rutile-type CoF2, +1.6% biaxial (001) strain at constant perpendicular cell length | r2SCAN+rVV10 | net magnetic moment μ 1.00 μB per atom
Sb2Sr2CdFe2O8 (I4/mmm, No. 139) | DFT-HSE06 | net magnetic moment μ 0.53 μB per atom
MnNiGeSn (F-43m) | AM05 | net magnetic moment μ 0.98 μB per atom
Pt3VSe8 (P-3m1, No. 164) | DFT (LDA) | net magnetic moment μ 0.13 μB per atom
Co2N3 (P-3m1) | DFT-PBE | net magnetic moment μ 0.15 μB per atom
Al2FeCrGe2 (P-4m2, No. 115), (100) plane strained biaxially by +3% | DFT-PBE | net magnetic moment μ 0.51 μB per atom
TiAlO3 (P3m1, No. 156) | MS2 | net magnetic moment μ 0.20 μB per atom
W2CoAl5 (P4/mmm), +1.5% uniaxial strain along [100] | DFT-PBE | net magnetic moment μ 0.21 μB per atom
GaMn3 (Pm-3n, No. 223) | r2SCAN+rVV10 (remark: not the ground state; doubtful) | net magnetic moment μ 1.98 μB per atom [measured: GaMn3 (tetragonal D0_22, I4/mmm): saturation moment per atom 0.25 μB (approximate value)]
CoNiZnSn (P4mm), +2.4% biaxial strain in the (001) plane | DFT-PBEsol | net magnetic moment μ 0.15 μB per atom
α-MnAs (P63/mmc, No. 194) | LAK | net magnetic moment μ 1.76 μB per atom [measured: saturation moment per atom 1.7 μB (hexagonal NiAs-type, single crystal, 0 K, magnetization)]
Li3VF6 (P21/c) | DFT-r2SCAN | net magnetic moment μ 0.20 μB per atom